DFT results

At the HISS level, the (010) fergusonite gadolinium niobate surface (5.5 Å film) shows a theoretical band gap of 6.3 eV. When GdNbO4 (C2/c) is measured, the optical gap is 4.93 eV (from a fit that allows for excitons, at an unstated temperature, by diffuse reflectance, on a powder). At the HISS level, the (010) surface of CoNi2Te2 (Ibam) (15.5 Å film) shows a theoretical band gap of 0.0 eV. At the HSE06 level, the (001) Ir2Lu5 surface (No. 15) (10.4 Å film) shows a theoretical band gap of 0.0 eV. According to PBEsol, a slab cut parallel to the (110) plane of WTa3 (about 9 Å thick, with Mo for the outermost W) has a theoretical band gap of 0.0 eV. At the PBEsol level, Mn3P (Cmcm) (remark: not the ground state) shows a theoretical band gap of 0.0 eV. As measured, Mn3P (I-4) has a band gap of 0 eV (a metal, no gap). According to HSE06, ScLi2SbS4 (No. 10) has a theoretical band gap of 1.9 eV. At the HSE06 level, CuFe2Zr3 (No. 123) shows a theoretical band gap of 0.0 eV. At the TM level, the (110) GaPdNb surface (No. 107) (12.3 Å film) shows a theoretical band gap of 0.0 eV. According to HSE06, FrYS2 (R-3m) has a theoretical band gap of 3.0 eV. According to PBEsol+SOC, a two-dimensional structure of Co2Te2ClBr (No. 25) (1 layer) has a theoretical band gap of 0.0 eV. According to r2SCAN+SOC, the (100) MoTa2Si2 surface (No. 127) (6.5 Å film) (remark: doubtful: the gap is so narrow that the bands may be crossed or inverted) has a theoretical band gap of 0.1 eV. According to LDA, the (110) CuAg2Mg surface (No. 225) (11.1 Å film) has a theoretical band gap of 0.0 eV.